[MACE-MPA-0 (machine-learned potential)] LuScO3 (space group I4/mcm), on the lattice of BiScO3 (remark: without LO-TO splitting): maximum zone-center phonon frequency (no LO-TO splitting) = 705 cm^-1
[GGA-PBEsol] 3C-silicon carbide (space group F-43m, no. 216) (remark: without LO-TO splitting): maximum zone-center phonon frequency (no LO-TO splitting) = 786 cm^-1 [measured: highest zone-centre phonon 797.5 cm⁻¹ (3C (zinc blende), 292 K, FTIR reflectance)]
[GGA-PBE] LaZnPO (space group P4/nmm), +1% biaxial strain in the (100) plane, other dimensions held (remark: without LO-TO splitting): maximum zone-center phonon frequency (no LO-TO splitting) = 430 cm^-1
[PET-MAD-S 1.6 (machine-learned potential)] LiAg2Pb (space group Fm-3m, no. 225), at the lattice parameters of LiAg2Sn (remark: without LO-TO splitting): maximum zone-center phonon frequency (no LO-TO splitting) = 263 cm^-1
[r²SCAN] 2H-aluminum nitride, biaxial ε_∥ = +1%, (0001) plane (remark: without LO-TO splitting): maximum zone-center phonon frequency (no LO-TO splitting) = 732 cm^-1 [measured: AlN (F-43m): highest zone-centre phonon 646 cm⁻¹ (film, infrared spectroscopic ellipsometry)]
[PET-OMat-S (machine-learned potential)] ordered Ge0.5Si0.5O2 (space group F-43m, no. 216), at the lattice parameters of HfSiO4 (remark: without LO-TO splitting): maximum zone-center phonon frequency (no LO-TO splitting) = 817 cm^-1
[PET-OMAD-S (machine-learned potential)] B2 W0.5Mo0.5 (space group Pm-3m, no. 221), -3% uniaxial strain parallel to [111] (remark: without LO-TO splitting): maximum zone-center phonon frequency (no LO-TO splitting) = 200 cm^-1
[GGA-PBEsol] GeBi2Te4, free-standing 2D crystal (remark: without LO-TO splitting): maximum zone-center phonon frequency (no LO-TO splitting) = 157 cm^-1
[MACE-MPA-0 (machine-learned potential)] InGaNAs (space group R3m, no. 160) (remark: without LO-TO splitting): maximum zone-center phonon frequency (no LO-TO splitting) = 448 cm^-1
[GFN1-xTB (tight binding)] GeSi2 (space group I-4m2, no. 119) (remark: without LO-TO splitting): maximum zone-center phonon frequency (no LO-TO splitting) = 433 cm^-1
[CHGNet 0.3.0 (machine-learned potential)] tantalum disilicide (space group Fddd, no. 70) (remark: without LO-TO splitting): maximum zone-center phonon frequency (no LO-TO splitting) = 295 cm^-1
[PBE+D3(BJ)] WMoS2Se2 (space group R3m), at 1 GPa (remark: without LO-TO splitting): maximum zone-center phonon frequency (no LO-TO splitting) = 443 cm^-1
[PET-OMAD-S (machine-learned potential)] NbMoN2 (space group P63/mmc) (remark: without LO-TO splitting): maximum zone-center phonon frequency (no LO-TO splitting) = 580 cm^-1
[rigid-ion Morse (force field)] ScAlO3 (space group C2/c) (remark: without LO-TO splitting): maximum zone-center phonon frequency (no LO-TO splitting) = 871 cm^-1
[PET-OMat-S (machine-learned potential)] Ru3Ni (space group P-6m2, no. 187), biaxial ε_∥ = +3%, (0001) plane (remark: without LO-TO splitting): maximum zone-center phonon frequency (no LO-TO splitting) = 268 cm^-1
[MACE-MPA-0 (machine-learned potential)] YScN2 (space group P4/mmm, no. 123) (remark: without LO-TO splitting): maximum zone-center phonon frequency (no LO-TO splitting) = 518 cm^-1
[GGA-PBE] TaNiAl2 (space group I4/mmm, no. 139) (remark: without LO-TO splitting): maximum zone-center phonon frequency (no LO-TO splitting) = 308 cm^-1
[GGA-PBEsol] L12 Fe3Au (remark: without LO-TO splitting): maximum zone-center phonon frequency (no LO-TO splitting) = 271 cm^-1
[LDA] Si5C7 (space group Amm2) (remark: without LO-TO splitting): maximum zone-center phonon frequency (no LO-TO splitting) = 1320 cm^-1
[PET-OMAD-S+D3(BJ) (machine-learned potential)] Cs2Pt3S2Se2 (space group Fmm2, no. 42) (remark: without LO-TO splitting): maximum zone-center phonon frequency (no LO-TO splitting) = 350 cm^-1
[GGA-PBEsol] CaZn2P2 (space group P-3m1, no. 164) (remark: without LO-TO splitting): maximum zone-center phonon frequency (no LO-TO splitting) = 298 cm^-1
[PBE+D3(BJ)] BiSbSeTe2 (space group R3m, no. 160) (remark: without LO-TO splitting): maximum zone-center phonon frequency (no LO-TO splitting) = 170 cm^-1
[PET-OMAD-S (machine-learned potential)] ZrTi3Si4 (space group Pmmm) (remark: without LO-TO splitting): maximum zone-center phonon frequency (no LO-TO splitting) = 374 cm^-1
[GGA-PBEsol] MgSnN2 (space group P3m1) (remark: without LO-TO splitting): maximum zone-center phonon frequency (no LO-TO splitting) = 658 cm^-1